DFT results

chalcopyrite InAgTe2 was studied in PET-MAD-S 1.6 (machine-learned potential), where its V/N equals 34.0 Å³/atom. As measured, InAgTe2 (I-42d) has a volume of 33.02 Å³/atom (diffraction).
NiMnCoFe (P4mm) was studied in PET-OMat-S (machine-learned potential), where its V/N equals 11.9 Å³/atom.
Within PBEsol, ZnCu2 (Cmcm) is found to have a V/N of 12.1 Å³/atom.
Within PBE, Heusler SnMnNi2 (Fm-3m) is found to have a V/N of 13.9 Å³/atom. Measurements on it find a volume of 13.85 Å³/atom (diffraction).
ordered Hf0.5Zr0.5Al3 (Cmcm) was studied in PBE (remark: doubtful: it relaxed to a cell whose proportions differ from the given one's by over 8%), where its V/N equals 17.3 Å³/atom.
Within PBE, ScGaO3 (C2/m) is found to have a V/N of 12.1 Å³/atom.
ordered BeTe0.5Se0.5 (P-4m2) was studied in PBE+D3(BJ)+SOC, where its V/N equals 19.0 Å³/atom.
AlScGaInO6 (Cm) was studied in MACE-MPA-0+D3(BJ) (machine-learned potential), where its V/N equals 11.8 Å³/atom.
Al3Ga2As2Sb3 (Cm) was studied in PBE, where its V/N equals 27.4 Å³/atom.
SnGeSSe3 (Pm) was studied in r²SCAN+D3(BJ), where its V/N equals 23.7 Å³/atom.
Within PBE, Sb2SeTe2 (P2_1/m) is found to have a V/N of 33.1 Å³/atom. Measurements on Sb2SeTe2 (R-3m) find a volume of 30.32 Å³/atom (302 K, diffraction).
alpha-Ti (P63/mmc) was studied in PBEsol, where its V/N equals 16.7 Å³/atom. Experiment gives Ti (P63/mmc) a volume of 17.66 Å³/atom (diffraction).